compound  space group  case  expt.  functional  remark  result
trigonal AlBGa4P6  P3m1  -  -  LDA  -  E_form -0.3 eV/atom
orthorhombic Ag4Au3Sr2  Fmmm  ε_[001] = +1.5%, uniaxial  -  optB88-vdW  -  calculated band gap 0.0 eV
CdMgSe2  Cmc21  -  -  HSE06  -  mass per unit volume 4.748 g/cm³; mean distance to the closest neighbouring atom 2.582 angstrom; cell length a 3.964 angstrom; lattice constant b 16.09 angstrom; cell parameter along the c axis 6.462 angstrom
NaCl-type neptunium nitride  -  -  ordered moment 1.4 μB (for Np)  HSE06  -  mean density of states in a window of roughly ±0.2 eV centred on EF 0.468 states/eV per atom; spin polarization around the Fermi energy 47.28 %; maximum atom-resolved spin moment 3.000 Bohr magnetons
orthorhombic Cd2HgPbSe4  Ama2  -  -  GW (G0W0 from PBEsol)  -  calculated band gap 1.2 eV
monoclinic barium dititanate  C2/m  at 4 GPa  -  HSE06  -  calculated minimum direct energy gap 3.865 eV
tetragonal CoCuPdPt  P4mm  two-up, one-down spin sequence  -  PBEsol  -  calculated band gap 0.0 eV
triclinic C6H6N4O2  P-1  under biaxial strain of +3% in the (001) plane, other dimensions fixed  -  rVV10  -  strain energy per atom 2.551 meV atom⁻¹; mean in-plane stress σ∥ (positive = tensile) 1.340 GPa
orthorhombic B2BaGa2O7  Cmcm  biaxial ε∥ = -3%, (001) plane  -  r²SCAN  -  calculated band gap 4.8 eV
trigonal NiTi  P31m  -  NiTi (P21/m): volume 13.68 Å³/atom (diffraction)  EAM (force field)  doubtful  mean atomic volume 14 Å³ per atom
monoclinic Fe2GeMn2Sc4Si3  Pm  biaxial ε∥ = -1.5%, (010) plane  -  HSE06  -  magnetization M 1.1 Bohr magnetons per atom
monoclinic AgCd2Cu3O4Si2Te4  C2  -  -  HSE06  -  calculated band gap 1.5 eV
cubic AlMoNb2  Fm-3m  -  -  rMS-RPBEl  -  E_form -0.1 eV/atom
rhombohedral CdPb3S2Se2  R-3m  -  -  MACE-MPA-0 (machine-learned potential)  -  Voigt–Reuss–Hill shear modulus 14.58 GPa; Young's modulus E in the Hill approximation 39.93 GPa; elastic modulus C11 62.99 GPa; elastic modulus C12 46.30 GPa; elastic modulus C13 40.93 GPa; elastic modulus C33 74.87 GPa
orthorhombic NiPt  Pmmn  -  -  PBEsol  -  bulk modulus K 251 GPa
tetragonal Al2B3N3P2  I-4m2  -  -  PET-OMat-S (machine-learned potential)  -  lowest optical phonon frequency at Γ (imaginary shown as negative) 114.5 cm^-1
hexagonal CHfMn  P-62m  -  -  rSCAN  doubtful: it includes the strain energy of another functional's geometry  E_form -0.3 eV/atom
trigonal INiO6Rb  P312  -  -  LDA+U  -  bulk modulus K 68 GPa
trigonal Eu2H6Mn  P-3m1  -  -  MACE-MPA-0 (machine-learned potential)  -  Voigt–Reuss–Hill shear modulus 36.62 GPa; Young's modulus E in the Hill approximation 86.02 GPa; elastic modulus C11 119.5 GPa; elastic modulus C12 16.54 GPa; elastic modulus C13 17.77 GPa; elastic modulus C33 66.51 GPa
GeSc4Se7  P-3m1  +2.25% uniaxial strain along [11-20], other dimensions held  -  M08-HX  -  calculated minimum direct energy gap 3.984 eV
monoclinic GaS2Sc4Se  P2/m  -  -  r²SCAN  -  mean density of states in a window of roughly ±0.2 eV centred on EF 0.398 states/eV per atom; Voigt–Reuss–Hill shear modulus 53.18 GPa; Young's modulus E in the Hill approximation 132.7 GPa; polycrystalline Poisson's ratio ν (Hill average) 0.247; isotropic aggregate VP 6.111 km/s; vt (polycrystal) 3.541 km/s
hexagonal AuSi  P63/mmc  -  -  PET-OMat-S (machine-learned potential)  -  mean atomic volume 18 Å³ per atom
TiNbCo2Cu  Ama2  -  -  PBEsol  -  mean atomic volume 13 Å³ per atom
triclinic CdMgSSe2Zn  P1  P1 ordered phase, 56% dissimilar pairs  -  r²SCAN  -  calculated band gap 2.1 eV
tetragonal Cu2Fe2O5S2Sr3  I4/mmm  biaxial ε∥ = +2%, (001) plane  -  OFR2  -  mean density of states in a window of roughly ±0.4 eV centred on EF 0.344 states/eV per atom; spin polarization around the Fermi energy -16.89 %; maximum atom-resolved spin moment 3.528 Bohr magnetons
hexagonal BaCuSb  P63/mmc  -  -  r²SCAN  -  mean atomic volume 29 Å³ per atom
tetragonal AuCs4O2RbTe  P4/mmm  -  -  RS-DDH  -  calculated minimum direct energy gap 3.136 eV
monoclinic AgAl6NiRh4  C2/m  -  -  MACE-MPA-0 (machine-learned potential)  -  lowest optical phonon frequency at Γ (imaginary shown as negative) 84.93 cm^-1
fluorite titanium dioxide  Fm-3m  -  TiO2 (phase not stated): Poisson's ratio 0.28 (polycrystal, 298 K); TiO2 (rutile, P42/mnm): shear modulus 113.1 GPa, Young's modulus 293 GPa (isotropic average)  MACE-MPA-0 (machine-learned potential)  -  Voigt–Reuss–Hill shear modulus 84.50 GPa; Young's modulus E in the Hill approximation 226.3 GPa; E − E(Pbcn) 240.3 meV atom⁻¹; polycrystalline Poisson's ratio ν (Hill average) 0.339
cubic K3O4Sb  P-43n  biaxial ε∥ = -3%, (001) plane  -  HSE06  -  mass per unit volume 3.140 g/cm³; mean distance to the closest neighbouring atom 2.159 angstrom; shortest K nearest-neighbour distance 2.614 angstrom; maximum first-shell bond length around potassium 2.714 angstrom; ε⊥ (normal to the (001) plane) 1.714 %
LaGaSn  P6/mmm  -  -  PBEsol  -  mean density of states in a window of roughly ±0.2 eV centred on EF 0.363 states/eV per atom
tetragonal vanadium monoxide  P4/nmm  -  VO (face-centred cubic, Fm-3m): formation enthalpy -431.8 kJ/mol (298 K)  r²SCAN+rVV10  doubtful: it includes the strain energy of another functional's geometry  E_form -1.9 eV/atom